DFT results

Formula  Symmetry  Case  experiment  Functional  Remark  Result
GST225  Cm  (010) surface, 6.1 Å thick  -  PBE  -  conduction band minimum below the vacuum level 3.80 eV
KF  Fm-3m  (001) surface, 21.2 Å film  bulk KF (rocksalt, Fm-3m): band gap = 10.7 eV  HSE06  -  theoretical direct band gap 6.734 eV
BiCuSeO  P4/nmm  (100) surface, 5.8 Å film  -  r²SCAN  -  electron work function 4.00 eV
ordered Mg0.75Zn0.25O  C2/m  (010) surface, 7.5 Å thick  -  rigid-ion Morse (force field)  -  surface energy σ 2.00 J/m2
β-carborundum  -  antimony substituting for silicon (Sb(Si)), 1 out of 16  -  PBEsol  -  lattice parameter along the a axis 4.392 Å; mean dopant-site bond length (CN = 4) 2.077 Å; lattice volume change on a per-atom basis 2.613 %
MoTi3S8  Cmmm  -  -  r²SCAN  -  mean atomic volume 19.4 Å³ per atom
hexagonal magnesium diboride  -  neutral boron monovacancy (V(B)), 24-atom supercell, B-rich conditions  -  r2SCAN+rVV10  doubtful: it includes the strain energy of another functional's geometry  energy of formation 2.01 eV
diarsenic triselenide  P21/c  2D slab, 2 layers thick  -  HSE06@PBE  -  conduction band minimum below the vacuum level 3.73 eV
hcp metallic silver  -  (11-20) surface, 5.9 Å thick  Ag (Fm-3m): mean surface energy = 1.1 J/m²  rev-vdW-DF2  doubtful: it includes the strain energy of another functional's geometry  surface energy σ 1.18 J/m2
lithium bismuthate  R-3c  -  -  PBE  doubtful: it includes the strain energy of another functional's geometry  enthalpy of formation -1.13 eV atom⁻¹
AgTa  P4/nmm  (001) surface, 18.1 Å thick  -  r²SCAN  -  theoretical band gap 0.00 eV
Si2CGe  R3m  -  -  rSCAN  -  DOS within ~0.4 eV of EF 0.080 states/eV per atom
CuAl2  P-3m1  (10-10) surface, 4.9 Å thick  -  PBEsol  -  surface energy σ 1.19 J/m2
InGa3P2As2  Pmm2  neutral Ga vacancy (next to 2 As and 2 P), under +1% of biaxial strain in the (001) plane ({001} on the underlying tetragonal axes), 32-atom cell, from the pure elements  -  PBE  doubtful: it includes the strain energy of another functional's geometry  energy of formation 3.40 eV
low cristobalite (silicon(IV) oxide)  -  (001) surface, 7.1 Å thick  SiO2 (amorphous): electron affinity = 0.9 eV (300 K, approximate)  SCAN  -  conduction band minimum below the vacuum level 4.56 eV
beta-beryllium monoxide  -  -  BeO (wurtzite, P63mc): band gap = 10.6 eV  HSEsol  -  theoretical band gap 8.95 eV
fcc copper  -  (111) surface, 10.3 Å thick  -  PBEsol  -  mean nearest-neighbour distance 2.512 Å; slab thickness d between the centres of the outermost atoms 8.201 Å; separation of the closest pair of atoms 2.511 Å
Cu3Li2NaCl6  P31m  -  -  r²SCAN  doubtful  hole effective mass (harmonic mean over directions) 1.639 mₑ
ordered Sc0.5In0.5N  R-3m  zirconium substituting for indium (Zr(In)), +1.6% equibiaxial strain in (0001) ∥ cubic {111}, replacing 1 in every 7  -  WC  -  theoretical widest gap in the density of states around EF 1.510 eV; theoretical energy gap between occupied and unoccupied states 0.000 eV
Cr2AgRb3O8  P-3m1  -  -  MACE-MPA-0 (machine-learned potential)  -  mean atomic volume 18.7 Å³ per atom
ordered Ta0.5Nb0.5C  P4/mmm  -  -  LDA  -  mean atomic volume 10.7 Å³ per atom
HYO2  Pmn21  -  -  AM05  doubtful: it includes the strain energy of another functional's geometry  enthalpy of formation -2.61 eV atom⁻¹
PtTiSi2  Pmn21  (100) surface, 3.6 Å thick  -  PBE  -  surface energy σ 1.42 J/m2
ordered W0.25Mo0.75S2  P-6m2  arsenic substituting for sulfur (As(S)) (site 4 of 4), 1 out of 24  -  LDA  doubtful: it includes the strain energy of another functional's geometry  ΔE_sub 2.28 eV
WMo6  R-3  (11-20) surface, 11.7 Å film  -  SevenNet-0 (machine-learned potential)  -  surface energy σ 2.69 J/m2
GeSi11  P3m1  arsenic substituting for silicon (As(Si)) (site 3 of 11), 1 out of 33  -  PBE  doubtful: it includes the strain energy of another functional's geometry  ΔE_sub 0.53 eV
In2Sc2YN5  Immm  (010) surface, 9.3 Å thick  -  PBE  -  VBM depth below vacuum 3.97 eV
SbInSe2Te  -  2D slab  -  PBEsol  -  lattice parameter along the a axis 4.044 Å; mean nearest-neighbour distance 2.829 Å; thickness between the outermost atoms 6.673 Å; In–neighbour distance averaged over the 6 closest atoms 2.806 Å
C14 Al2Hf  -  (10-10) surface, 13.6 Å thick  -  r2SCAN+D3(BJ)  -  surface energy σ 2.12 J/m2
SiGe2N4  P1  indium substituting for germanium (In(Ge)) (site 6 of 8), 1 out of 8  -  PBE  doubtful: it includes the strain energy of another functional's geometry  ΔE_sub 3.03 eV
Zn3Cd2MgO6  C2  -  -  HSE06  -  theoretical direct band gap 2.049 eV
Sn3GeO4  I4mm  sheet, 2 layers  -  rev-vdW-DF2  -  electron effective mass 0.44 mₑ